DFT results

When M-type LuTaO4 is calculated with SevenNet-0 (machine-learned potential), the mean atomic volume is 12.0 Å^3/atom. As measured, LuTaO4 (P2/c) has a volume of 11.92 Å³/atom (diffraction).
When Na6Cr7O14 (space group R-3, #148) is calculated with PBE+U, the mean atomic volume is 11.1 Å^3/atom.
When rock-salt ScN (space group Fm-3m) (+1.6% biaxial strain in the (001) plane) is calculated with PET-MAD-S 1.6 (machine-learned potential), the mean atomic volume is 11.5 Å^3/atom. In the lab, unstrained ScN (Fm-3m) shows a volume of 10.94 Å³/atom (diffraction).
When Pb2ZrTiO6 (space group P4/mmm, #123) (at 5 GPa) is calculated with LAK, the mean atomic volume is 13.4 Å^3/atom.